rutile NiF2 was studied in r2SCAN, where its theoretical band gap equals 2.99 eV. In experiments on NiF2 (P42/mnm), the band gap is 9.0 eV. SrPbTi2O6 [Pmm2, orthorhombic] was studied in LDA (remark: doubtful: it includes the strain energy of another functional's geometry), where its formation enthalpy equals -3.02 eV/atom. Within GLLB-SC, ordered WS1.75Se0.25 [P3m1, trigonal] (biaxial ε_∥ = +1%, (0001) plane) is found to have a theoretical min. direct gap of 1.452 eV. Within WC, NiCu [Pm-3m, cubic] is found to have a volume of 10.9 Å³ per atom. Within SevenNet-l3i5 (machine-learned potential), rock-salt YS is found to have a volume of 21.3 Å³ per atom. When it is measured, the volume is 20.65 Å³/atom (diffraction). PtIrNi2Si4 [Pm, monoclinic] was studied in SevenNet-0 (machine-learned potential), where its formation enthalpy equals -0.62 eV/atom. Within HSE06@PBE, CdZnCl4 [C2/m] (+1.5% shear strain between [010] and [001]) is found to have a theoretical min. direct gap of 5.199 eV. Within SevenNet-0+D3(BJ) (machine-learned potential), ordered Ga0.25Al0.75N [C2/m, monoclinic] (biaxial ε_∥ = +2%, (001) plane) is found to have an E_strain of 9.620 meV/atom and a mean in-plane stress (negative in compression) of 7.519 GPa. Within PBEsol, Hf2N [P4_2/mnm, tetragonal] is found to have a volume of 15.1 Å³ per atom. Within PBE, PbHgSe2 [R-3m] is found to have a volume of 27.0 Å³ per atom. GeSi5 [P3m1] (+0.75% biaxial strain in the (0001) plane) was studied in PET-OMat-S (machine-learned potential), where its volume equals 21.1 Å³ per atom. Na3VF7 [P4/mbm, tetragonal] was studied in PBE+U, where its net spin moment equals 0.09 Bohr magnetons per atom. Within PBE, HfNbO4 [P-4m2, tetragonal] is found to have a formation enthalpy of -2.87 eV/atom. TiPb3O6 [P4/mmm, tetragonal] was studied in RPBE, where its CBM effective mass equals 0.23 mₑ. ZrNbO4 [R-3m, rhombohedral] was studied in PBEsol, where its lattice constant a equals 3.554 Å, its lattice parameter c equals 17.22 Å, its theoretical density equals 6.561 g/cm³, its avg. NN distance r_NN equals 2.145 Å, its shortest Nb–X distance (X in the first shell) equals 2.125 Å and its maximum first-shell Nb–neighbour separation r_max equals 2.155 Å. Within PET-OMat-S (machine-learned potential), Ba2SrPbHf4O12 [I4/mmm] (-2.4% uniaxial strain along [100]) is found to have an E_strain of 6.187 meV/atom and a σ (uniaxial, tension positive) of -5.703 GPa.